First-principles data

Task: estimate the DFT (r2SCAN) result for the Ti₆ON₅ (131) surface (#12).
Answer: electron work function 2.58 eV

Q: What does DFT (r2SCAN) give for the LiPrSb (210) surface (#62)?
A: The electron work function is 3.34 eV.

Task: estimate the DFT (r2SCAN) result for the (312) surface of MnCo2Ga4 (P4/mmm).
Answer: electron work function 4.30 eV

Q: What does DFT (r2SCAN) give for the Lu₃Mn₄Ge₄ (015) surface (#71)?
A: The electron work function is 3.83 eV.

Q: What does DFT (r2SCAN) give for the NbNiGe (013) surface (#62) (non-spin-polarized)?
A: The electron work function is 4.39 eV.

Q: What does DFT (r2SCAN) give for the (041) surface of HoVB4 (Pbam)?
A: The electron work function is 3.98 eV.

Q: What does DFT (r2SCAN) give for the cubic trivanadium silicide (210) surface?
A: The electron work function is 4.35 eV.
In the lab, V3Si (A15 (beta-tungsten structure), Pm-3n) shows a work function of 4.4 eV ((001) face, previous measurement quoted).

Task: estimate the DFT (r2SCAN) result for the (0001) surface of Lu2Fe3O7 (P63/mmc).
Answer: electron work function 3.83 eV

Q: What does DFT (PBEsol) give for the Pt₅InSi (112) surface (#123)?
A: The electron work function is 5.21 eV.

Task: estimate the DFT (r2SCAN) result for a (011) slab of nickel trialuminide (NiAl₃) (#62) (non-spin-polarized).
Answer: electron work function 4.46 eV

Q: What does DFT (r2SCAN) give for the Ti₆PtSb (201) surface (#200)?
A: The electron work function is 3.93 eV.

Q: What does DFT (r2SCAN) give for the SrPd₄Si (101̄1) surface (#191)?
A: The electron work function is 3.59 eV.

Q: What does DFT (r2SCAN) give for the CuHgTe₂ (103) surface (#122)?
A: The electron work function is 5.14 eV.

Q: What does DFT (PBEsol) give for the Th₃B₂C₃ (111̄) surface (#10)?
A: The electron work function is 2.81 eV.

Task: estimate the DFT (r2SCAN) result for the Ti₅In₄Al (111) surface (#123).
Answer: electron work function 3.99 eV

Task: estimate the r2SCAN+rVV10 result for the orthorhombic zinc tin nitride (110) surface (#33).
Answer: electron work function 5.13 eV
As measured, ZnSnN2 (Pna21) has a work function of 4.04 eV (film, (001) face, UPS).

Task: estimate the DFT (r2SCAN) result for the Sc₃RuC₄ (001) surface (#71).
Answer: electron work function 2.16 eV

Q: What does DFT (r2SCAN) give for the (110) surface of CaPb7 (Fm-3m)?
A: The electron work function is 3.68 eV.

Q: What does DFT (r2SCAN) give for the ErTiSi (001) surface (#129)?
A: The electron work function is 2.83 eV.

Q: What does DFT (r2SCAN) give for the Sr₄Nb₅O₁₅ (201̄) surface (#12)?
A: The electron work function is 3.16 eV.

Task: estimate the DFT (r2SCAN) result for the Zr₂TcAl₃ (112̄0) surface (#194).
Answer: electron work function 4.13 eV

Task: estimate the DFT (r2SCAN) result for the Sc₂Pt (001) surface (#62).
Answer: electron work function 3.06 eV

Task: estimate the DFT (r2SCAN) result for the tetragonal tungsten bronze Ba₃Nb₅O₁₅ (101) surface.
Answer: electron work function 2.88 eV

Task: estimate the DFT (r2SCAN) result for the orthorhombic dimanganese boride (130) surface (#70).
Answer: electron work function 4.81 eV

Q: What does DFT (r2SCAN) give for the Hf₃V₂Ga₆ (001) surface (#59)?
A: The electron work function is 4.21 eV.

Task: estimate the DFT (r2SCAN) result for the Ti₃Se₄ (123̄1) surface (#176).
Answer: electron work function 4.61 eV

Q: What does DFT (r2SCAN) give for the ZrInSn (001) surface (#141)?
A: The electron work function is 3.78 eV.

Task: estimate the DFT (r2SCAN) result for the CoGaGe (010) surface (#62) (non-spin-polarized).
Answer: electron work function 4.77 eV

Q: What does DFT (r2SCAN) give for the (20-21) surface of Fe3GaSn2 (P6/mmm)?
A: The electron work function is 4.37 eV.

Task: estimate the DFT (r2SCAN) result for the ThRu (010) surface (#63).
Answer: electron work function 3.11 eV

Q: What does DFT (r2SCAN) give for the (100) surface of Rh (Fm-3m)?
A: The electron work function is 5.10 eV.
When it is measured, the work function is 5.3 eV (single crystal, (100) face, recommended value from a review of measurements).

Q: What does DFT (r2SCAN) give for the NiAs-type chromium(II) selenide (202̄3) surface?
A: The electron work function is 4.15 eV.